Crystal  Symmetry  Case  Functional  V/N [Å3/atom]  lab value
La2O2Te  P-3m1, trigonal  -  r2SCAN  22.7  La2O2Te (I4/mmm): volume = 22.13 Å³/atom (diffraction)
Ag2TeBr4I2  I4/m, tetragonal  -  PBEsol  33.9  -
InGaPAs  P3m1, trigonal  -0.8% biaxial strain parallel to (10-10)  HSE06  24.1  -
Cd2Zn2S3Se  Cmm2, orthorhombic  +2.4% [010] uniaxial strain  WC  22.7  -